Computed values

Formula	Symmetry	Case	Functional	Remark	Result	experimental value
Zn2TiO4	P4322	-	PBEsol+U	-	calculated widest gap near the Fermi level 3.180 eV; calculated gap between filled and empty levels 3.180 eV	Zn2TiO4 (cubic inverse spinel, Fd-3m): optical gap = 3.44 eV (direct Tauc plot, phase assigned within multiphase powder, diffuse reflectance Tauc plot)
α-Cs2CdI4	P21/m, No. 11	In replacing Cd (In_Cd), 1 of 4 replaced	sX-LDA	-	calculated widest gap near the Fermi level 1.584 eV; calculated gap between filled and empty levels 0.693 eV; net spin moment of the cell 1 μB; largest spin moment on one atom 0.347 μB	-
ordered Cd0.5Hg0.5Te	I-42d, No. 122	-	HSE06	-	calculated widest gap near the Fermi level 0.656 eV; calculated gap between filled and empty levels 0.656 eV	-
ZrW2O8	Pmn21, No. 31	F replacing O (F_O) (site 4 of 6), 1 of 32 replaced	r2SCAN	-	calculated widest gap near the Fermi level 3.393 eV; calculated gap between filled and empty levels 0.264 eV	undoped ZrW2O8 (P213): band gap = 4.0 eV (powder)
MgCdZnO3	P63mc	neutral Zn-on-Mg antisite, 48-atom cell	HLE16	-	calculated widest gap near the Fermi level 2.322 eV; calculated gap between filled and empty levels 2.322 eV	-
PdTl2F6	Fm-3m	In substituting for Tl, 1 in 8	r²SCAN0	-	calculated widest gap near the Fermi level 2.965 eV; calculated gap between filled and empty levels 2.965 eV	-
hexagonal LaBr3	-	O replacing Br (O_Br), O doping level: 16.7%	WC	-	calculated widest gap near the Fermi level 2.466 eV; calculated gap between filled and empty levels 0.091 eV	undoped LaBr3 (P63/m): band gap = 5.9 eV
HfGe3Si2N8	R3m, No. 160	neutral N vacancy (V_N) (next to 3 Ge and 1 Si), 28 atoms per supercell	PBEsol	-	calculated widest gap near the Fermi level 0.471 eV; calculated gap between filled and empty levels 0.000 eV	-
K2Mg2AsBi	P4mm, No. 99	Cu replacing Mg (Cu_Mg), 1 of 8 replaced	DD-r²SCANH	-	calculated widest gap near the Fermi level 0.984 eV; calculated gap between filled and empty levels 0.000 eV	-
ordered Mg0.5Hg0.5Te	C2/c, No. 15	Al replacing Mg (Al_Mg), Al doping level: 25%	HSE06	-	calculated widest gap near the Fermi level 0.752 eV; calculated gap between filled and empty levels 0.000 eV	-
La2BiO5	P1, No. 1	neutral O self-interstitial (O_i), 32 atoms per supercell	optB86b-vdW	-	calculated widest gap near the Fermi level 1.335 eV; calculated gap between filled and empty levels 1.335 eV	-
MgCd5SeTe5	Pm, No. 6	neutral Cd vacancy (V_Cd) (site 3 of 5), 24 atoms per supercell	HSE06	doubtful: the moment doesn't fit the electron count, so bands are partly filled on this k-mesh	calculated widest gap near the Fermi level 1.327 eV; calculated gap between filled and empty levels 0.000 eV; net spin moment of the cell 1.75 μB; largest spin moment on one atom 0.300 μB	-
Tl3TaS3Se	R3m	neutral Tl vacancy, 32-atom cell	HSE06	-	calculated widest gap near the Fermi level 2.941 eV; calculated gap between filled and empty levels 0.000 eV	-
FeTi2O5	P-1, No. 2	F replacing O (F_O) (next to 2 Fe and 2 Ti), 1 of 20 replaced	CAM-B3LYP	doubtful	calculated widest gap near the Fermi level 3.819 eV	-
Na2LiTlCl6	R3	neutral Na vacancy (site 2 of 2), 40-atom cell	LDA	doubtful: the moment doesn't fit the electron count, so bands are partly filled on this k-mesh	calculated widest gap near the Fermi level 2.487 eV; calculated gap between filled and empty levels 0.000 eV	-
t-ZrO2	-	-	GW (G0W0@r²SCAN)	-	calculated widest gap near the Fermi level 5.672 eV; calculated gap between filled and empty levels 5.672 eV	band gap = 5.8 eV (tetragonal)
scheelite-type ZrSiO4	-	Fe replacing Si (Fe_Si), 1 of 8 replaced	N12	doubtful: the moment doesn't fit the electron count, so bands are partly filled on this k-mesh	calculated widest gap near the Fermi level 1.657 eV; calculated gap between filled and empty levels 0.000 eV	undoped ZrSiO4 (body-centred tetragonal, I41/amd): band gap = 6.5 eV (approximate)
MgCu2SnTe4	I-42m, No. 121	-	HSE06	doubtful	calculated widest gap near the Fermi level 0.986 eV	-
V2IrCoGe2	Pm, No. 6	Nb replacing vanadium (Nb_V) (site 2 of 8), 1 of 16 replaced	HSE06	-	calculated widest gap near the Fermi level 1.298 eV; calculated gap between filled and empty levels 1.298 eV	-
akimotoite (MgSiO3)	R-3	Fe substituting for Si, 1 in 14	HSE06	doubtful	calculated widest gap near the Fermi level 3.440 eV	undoped MgSiO3 (enstatite, Pbca): band gap = 8.8 eV (300 K, normal-incidence specular reflectance)
kesterite-type Cu2ZnGeTe4	-	Na replacing Cu (Na_Cu) (site 2 of 2), 1 of 8 replaced	PBE0+SOC	doubtful	calculated widest gap near the Fermi level 1.240 eV	-
Al4P2AsSb	I-4	neutral Al-on-As antisite, 40-atom cell	PBEsol0	doubtful	calculated widest gap near the Fermi level 1.216 eV	-
rock-salt MgSe	Fm-3m	Cd substituting for Mg, 1 in 27	HSE06	-	calculated widest gap near the Fermi level 2.707 eV; calculated gap between filled and empty levels 2.707 eV	undoped MgSe (zinc blende, F-43m): band gap = 4.05 eV (300 K)
MgCu2SiSe4	Pmn21	-	RS-DDH+SOC	-	calculated widest gap near the Fermi level 2.070 eV; calculated gap between filled and empty levels 2.070 eV	-
NaAgV2O4F4	P2/c	Pb substituting for Ag, 1 in 4	HLE16	-	calculated widest gap near the Fermi level 1.682 eV; calculated gap between filled and empty levels 0.000 eV	-
Na2HgBr4	Cmmm, No. 65	neutral Br vacancy (V_Br) (5-fold site), 28 atoms per supercell	HSE06	-	calculated widest gap near the Fermi level 2.049 eV; calculated gap between filled and empty levels 0.000 eV	-
γ-WO3	-	Pb replacing W (Pb_W) (site 2 of 2), 1 of 8 replaced	BEEF-vdW	-	calculated widest gap near the Fermi level 1.525 eV; calculated gap between filled and empty levels 0.000 eV	undoped WO3 (P21/c): band gap = 2.7 eV (indirect)
cubic Lu2Ge2O7	-	Al replacing Ge (Al_Ge), 1 of 8 replaced	HSE06	-	calculated widest gap near the Fermi level 5.367 eV; calculated gap between filled and empty levels 0.000 eV	-
Cu2InGaS4	I-42m, No. 121	Ag replacing Cu (Ag_Cu), Ag doping level: 12.5%	evGW@r²SCAN	-	calculated widest gap near the Fermi level 0.797 eV; calculated gap between filled and empty levels 0.797 eV	-
BrCl	Cmcm, No. 63	-	HSE06+D3(BJ)	-	calculated widest gap near the Fermi level 3.039 eV; calculated gap between filled and empty levels 3.039 eV	-
BaMgSiS4	P21/m	Cs substituting for Ba, 1 in 4	vdW-DF-cx	-	calculated widest gap near the Fermi level 2.575 eV; calculated gap between filled and empty levels 0.000 eV	-
GeSb2Te4	R3m	Mn substituting for Sb (site 2 of 2), 1 in 8	r²SCAN+rVV10	doubtful: the moment doesn't fit the electron count, so bands are partly filled on this k-mesh	calculated widest gap near the Fermi level 0.382 eV; calculated gap between filled and empty levels 0.000 eV	-